DFT results

tetragonal Li₂InAlS₄ (#82) | GGA-PBE | volume: 22 Å³/atom
cubic Dy₆Mn₂₃Ge (#225) | GGA-PBE | volume: 16 Å³/atom
monoclinic Hf₃Ta₂NbC₆ (#12), under biaxial strain of -1% in the (001) plane | GGA-PBE | volume: 12 Å³/atom
Mo3ReS5Se3 (P3m1), -0.8% biaxial strain in the (0001) plane | PBE+D3(BJ) | strain normal to the (0001) plane: 0.339 %
monoclinic CrMnSi₂ (#4), uniaxially strained by +1% along [010] | GGA-PBE | longest distance from Mn to its first shell of neighbours: 2.824 Å | mean transverse strain: -0.237 %
Fe3PtPdNi (Pmm2) | GGA-PBE | theoretical band gap: 0.0 eV
half-Heusler MnPtSn | GGA-PBEsol | lowest optical phonon at the zone centre (negative if imaginary): 169.4 cm⁻¹
2H-zinc monosulfide, starting from the wurtzite structure | r2SCAN+D4 | volume: 19 Å³/atom; vs experimental value: volume = 19.81 Å³/atom (diffraction)
hafnium(IV) oxide, sheet, +1.2% in-plane biaxial strain | GGA-PBE | energy relative to the unstrained cell: 5.103 meV/atom | mean in-plane stress, positive in tension: 2.353 N/m
monoclinic Hf₂Ti₃CN₄ (#12) | PET-OMat-S (machine-learned potential) | shear modulus (Hill average): 150.3 GPa | Young's modulus (Hill average): 375.7 GPa | Poisson's ratio (Hill average): 0.250 | longitudinal speed of sound in a polycrystal: 7.146 km/s | transverse speed of sound in a polycrystal: 4.127 km/s | elastic Debye temperature: 619.0 K
tetragonal NbSiC₂ (#115) | PET-OMat-S (machine-learned potential) (remark: without LO-TO splitting) | highest zone-center phonon frequency: 701 cm-1
matlockite-type SrFBr (#129), uniaxially strained by -3% along [110] | r²SCAN | mean electron effective mass: 0.53 m_e